Calculated properties

Q: What does SCAN give for BaSrHfNbO6 (F-43m)?
A: The formation energy is -3.4 eV per atom.

Task: estimate the r2SCAN+D3(BJ) result for BeCaP2Sr (Cmc21) (remark: doubtful: it includes the strain energy of another functional's geometry).
Answer: formation energy -1.1 eV per atom

Q: What does DFT-PBEsol give for IrNaTe2 (P63/mmc) (remark: doubtful: two programs disagree under PBEsol)?
A: The formation energy is -0.4 eV per atom.

Q: What does DFT (LDA) give for Ti2Sn3S10 (P-3m1)?
A: The formation energy is -1.0 eV per atom.

Q: What does AM05 give for ordered NbAs0.5P0.5 (Pmc21)?
A: The formation energy is -0.8 eV per atom.

Task: estimate the DFT (LDA) result for LiTlS (P4/nmm).
Answer: formation energy -0.8 eV per atom

Task: estimate the DFT (r2SCAN) result for YC8 (P6/mmm).
Answer: formation energy -0.1 eV per atom

Q: What does r2SCAN+SOC give for Cl4HgIn2Pb (C2/m) (remark: doubtful: it includes the strain energy of another functional's geometry)?
A: The formation energy is -0.9 eV per atom.

Q: What does rSCAN give for Fe2LaSi (R-3m) (remark: doubtful: it includes the strain energy of another functional's geometry)?
A: The formation energy is -0.2 eV per atom.

Q: What does PET-OMat-S (machine-learned potential) give for Al2As4In4NSb (Pm)?
A: The formation energy is -0.1 eV per atom.

Task: estimate the hybrid DFT (HSE06) result for CaSiZn (Imma).
Answer: formation energy -0.3 eV per atom

Task: estimate the hybrid DFT (HSE06) result for AuTiZr (Imma) (remark: doubtful: it includes the strain energy of another functional's geometry).
Answer: formation energy -0.3 eV per atom

Q: What does hybrid DFT (HSE06) give for Al2Au2InNiTi3 (Amm2)?
A: The formation energy is -0.5 eV per atom.

Task: estimate the hybrid DFT (HSE06) result for Ti3Mo4 (R3m) (remark: doubtful: it includes the strain energy of another functional's geometry).
Answer: formation energy -0.1 eV per atom

Task: estimate the rev-vdW-DF2 result for C3Ti4 (I4/mmm) (remark: doubtful: it includes the strain energy of another functional's geometry).
Answer: formation energy -0.8 eV per atom

Q: What does RPA@r2SCAN give for CuPt2Y (I4/mmm)?
A: The formation energy is -0.8 eV per atom.

Q: What does r2SCAN+rVV10 give for NaRhTe2 (P-3m1) (remark: doubtful: it includes the strain energy of another functional's geometry)?
A: The formation energy is -0.7 eV per atom.

Task: estimate the hybrid DFT (HSE06) result for CdHgMgO4Zn (Cm) (remark: doubtful: it includes the strain energy of another functional's geometry).
Answer: formation energy -1.3 eV per atom

Q: What does DFT (LDA) give for Sc2Te (P-3m1) (remark: doubtful: it includes the strain energy of another functional's geometry)?
A: The formation energy is -0.6 eV per atom.

Task: estimate the DFT-PBEsol result for CdMgS6Zn4 (P3m1).
Answer: formation energy -0.9 eV per atom

Q: What does DFT (r2SCAN) give for Sc4AlGa3 (Cm)?
A: The formation energy is -0.6 eV per atom.

Q: What does BLYP give for Ge2NiSrZn (I4mm)?
A: The formation energy is -0.4 eV per atom.

Q: What does hybrid DFT (HSE06) give for Ba4Pt (P2/m)?
A: The formation energy is -0.5 eV per atom.

Task: estimate the DFT (r2SCAN) result for Si4TiWZr2 (Pm).
Answer: formation energy -0.6 eV per atom

Task: estimate the DFT-PBEsol result for Cs2PdTe2 (Immm).
Answer: formation energy -0.8 eV per atom

Task: estimate the r2SCAN-L result for Br2HgO2Sr2 (C2/m).
Answer: formation energy -2.1 eV per atom

Q: What does PET-OMAD-S+D3(BJ) (machine-learned potential) give for Cs2TiBr4Cl2 (I4/mmm)?
A: The formation energy is -1.9 eV per atom.

Task: estimate the DFT (r2SCAN) result for Cd2Hf3Ru (P4/mmm).
Answer: formation energy -0.2 eV per atom

When SrSi2 (I41/amd) is measured, the formation enthalpy is -0.4177 eV/atom (298 K, Knudsen effusion mass spectrometry and weight loss).
Q: What does optB88-vdW give for SrSi2 (P63mc)?
A: The formation energy is -0.4 eV per atom.

Q: What does DFT-PBEsol give for Pt2Sr (Fd-3m)?
A: The formation energy is -0.8 eV per atom.

Task: estimate the DFT-PBEsol result for GaIn4As4N (Imm2).
Answer: formation energy -0.1 eV per atom

Q: What does vdW-DF-cx give for RbKPdC2 (P3m1)?
A: The formation energy is 0.0 eV per atom.